First-principles data

hcp Tc [P63/mmc] (at a pressure of 20 GPa) was studied in PBEsol, where its lattice constant a equals 2.674 Å, its lattice constant c equals 4.274 Å, its density equals 12.29 g/cm³, its mean distance to the nearest neighbour equals 2.636 Å, its shortest distance from Tc to its first shell of neighbours equals 2.636 Å and its longest distance from Tc to its first shell of neighbours equals 2.674 Å. Measurements on Tc (P63/mmc) at ambient pressure find a density of 11.46 g/cm³ (293 K, macroscopic). Measurements on Tc (cph, P63/mmc) at ambient pressure find a = 2.74, c = 4.4 Å.

monoclinic Mg4Zn3O7 [Cm] (-3% [001] uniaxial strain) was studied in PBEsol, where its lattice constant a equals 13.08 Å, its lattice constant b equals 3.022 Å, its lattice constant c equals 7.118 Å, its density equals 5.134 g/cm³, its mean distance to the nearest neighbour equals 2.094 Å and its shortest distance from Mg to its first shell of neighbours equals 2.082 Å.

A sheet of Sn2Pt2S4Te3Se was studied in PBEsol, where its lattice constant a equals 7.480 Å, its lattice constant b equals 12.89 Å, its mean distance to the nearest neighbour equals 2.516 Å, its height between the outermost atoms equals 3.596 Å, its shortest distance from Te to its first shell of neighbours equals 2.657 Å and its longest distance from Te to its first shell of neighbours equals 2.877 Å.

Within PBE, tetragonal FePt2Ni [P4/mmm] is found to have a lattice constant a of 2.720 Å, a lattice constant c of 7.403 Å, a density of 15.30 g/cm³, a mean distance to the nearest neighbour of 2.668 Å, a shortest distance from Ni to its first shell of neighbours of 2.667 Å and a longest distance from Ni to its first shell of neighbours of 2.720 Å. When FePt2Ni (P4/mmm) is measured, a = 3.871, c = 3.635 Å (ferronickelplatinum) and the density is 15.39 g/cm³ (ferronickelplatinum, calculated from X-ray cell).

Within r²SCAN, rhombohedral CsGa7 [R-3m] is found to have a lattice constant a of 6.636 Å, a lattice constant c of 28.95 Å, a density of 5.603 g/cm³, a mean distance to the nearest neighbour of 2.724 Å, a shortest distance from Cs to its first shell of neighbours of 3.779 Å and a longest distance from Cs to its first shell of neighbours of 4.361 Å. Measurements on CsGa7 (R-3m) find a = 6.62, c = 29.045 Å.

Within r2SCAN+D3(BJ), alpha-Bi2SeO5 (-1.5% biaxial strain parallel to (100)) is found to have a lattice constant a of 11.48 Å, a lattice constant b of 16.03 Å, a lattice constant c of 5.400 Å, a density of 7.709 g/cm³, a mean distance to the nearest neighbour of 1.931 Å and a shortest distance from O to its first shell of neighbours of 1.704 Å. In the lab, Bi2SeO5 (Aem2) shows a = 11.425, b = 16.244, c = 5.487 Å (293 K, diffraction, on the paper's own axes).

Ta2WMoSe8 [P3m1] (+1.5% biaxial strain in the (0001) plane) was studied in PBE+D3(BJ), where its lattice constant a equals 3.404 Å, its lattice constant c equals 25.25 Å, its density equals 8.348 g/cm³, its mean distance to the nearest neighbour equals 2.574 Å, its shortest distance from Ta to its first shell of neighbours equals 2.590 Å and its longest distance from Ta to its first shell of neighbours equals 2.593 Å.

Within PBE, hexagonal La2O2S is found to have a lattice constant a of 4.063 Å, a lattice constant c of 6.962 Å, a density of 5.703 g/cm³ and a mean distance to the nearest neighbour of 2.549 Å. As measured, it has a = 4.04 Å (hexagonal) and a density of 5730 kg/m³.